Relaxed structures from a DFT study of Er on Zr's site in ZrO2 (Pca21)

They can include metastable forms and reference structures, such as a clean host or a free molecule. Learned potentials proposed many of the starting structures, and made any amorphous part.

A periodic cell (ErO64Zr31, charge +1), relaxed in r2SCAN with forces of up to 0.59 eV/Å left:
96
Lattice="10.5722 0 0 5.2861 -10.1442 0 5.2861 0 -10.1948" pbc="T T T"
Zr 15.951 -3.837 -10.183
Er 10.796 -9.084 -10.109
O 9.636 -7.2 -9.712
O 14.649 -9.959 -8.929
O 19.829 -10.007 -8.855
O 11.986 -5.288 -8.944
O 17.211 -5.241 -8.911
O 14.621 -4.903 -8.928
O 9.256 -4.81 -8.941
O 6.734 -0.255 -8.879
O 11.946 -0.251 -8.932
O 8.693 -7.298 -8.539
O 16.651 -7.938 -8.401
O 13.954 -7.296 -8.399
O 11.263 -2.932 -8.371
O 8.632 -2.168 -8.356
O 13.93 -2.237 -8.417
O 5.973 -2.891 -8.346
O 11.329 -8.018 -8.083
Zr 10.472 -6.223 -7.686
Zr 7.768 -3.87 -7.659
Zr 13.062 -3.897 -7.666
Zr 10.384 -1.222 -7.664
Zr 18.283 -9.122 -7.638
Zr 13.077 -8.982 -7.61
Zr 15.679 -6.267 -7.65
Zr 5.116 -1.189 -7.631
O 14.469 -9.97 -6.361
O 6.525 -5.263 -6.397
O 11.811 -5.289 -6.376
O 9.173 -4.902 -6.409
O 14.44 -4.9 -6.393
O 11.8 -0.215 -6.386
O 9.14 -9.973 -6.339
O 6.514 -0.214 -6.342
O 7.229 -7.948 -5.903
O 9.862 -7.258 -5.857
O 15.17 -7.242 -5.805
O 7.242 -2.882 -5.819
O 12.519 -2.894 -5.836
O 4.566 -2.191 -5.833
O 9.867 -2.201 -5.819
O 12.588 -8.009 -5.697
Zr 5.471 -3.865 -5.165
Zr 10.744 -8.951 -5.118
Zr 16.029 -8.956 -5.113
Zr 8.12 -6.269 -5.145
Zr 13.377 -6.256 -5.087
Zr 10.747 -3.889 -5.115
Zr 8.097 -1.174 -5.095
Zr 13.379 -1.202 -5.073
O 6.722 -5.234 -3.873
O 14.644 -4.827 -3.877
O 12.002 -0.14 -3.853
O 9.372 -9.955 -3.816
O 14.647 -9.934 -3.836
O 12.01 -5.247 -3.819
O 9.352 -4.87 -3.846
O 6.716 -0.192 -3.811
O 5.995 -7.927 -3.292
O 11.283 -7.936 -3.286
O 8.635 -7.26 -3.314
O 5.992 -2.878 -3.301
O 11.306 -2.855 -3.29
O 3.351 -2.173 -3.258
O 8.65 -2.172 -3.264
O 13.987 -7.221 -3.191
Zr 5.202 -6.14 -2.733
Zr 13.056 -8.943 -2.582
Zr 10.38 -6.252 -2.59
Zr 7.765 -3.852 -2.569
Zr 13.042 -3.861 -2.554
Zr 5.145 -1.169 -2.563
Zr 10.424 -1.144 -2.571
Zr 7.772 -8.961 -2.549
O 9.174 -9.936 -1.267
O 14.428 -9.933 -1.299
O 6.451 -5.266 -1.303
O 11.699 -5.196 -1.303
O 3.868 -5.066 -1.332
O 9.103 -4.875 -1.285
O 1.327 -0.29 -1.327
O 6.509 -0.156 -1.271
O 7.135 -7.873 -0.798
O 12.534 -7.902 -0.756
O 9.854 -7.262 -0.755
O 4.564 -2.229 -0.759
O 1.969 -2.957 -0.672
O 7.206 -2.88 -0.739
O 9.877 -2.145 -0.738
Zr 13.159 -6.114 -0.056
Zr 10.731 -8.954 -0.012
Zr 8.096 -6.264 -0.029
Zr 5.422 -3.904 -0.005
Zr 2.821 -1.19 -0.025
Zr 8.086 -1.175 -0.034
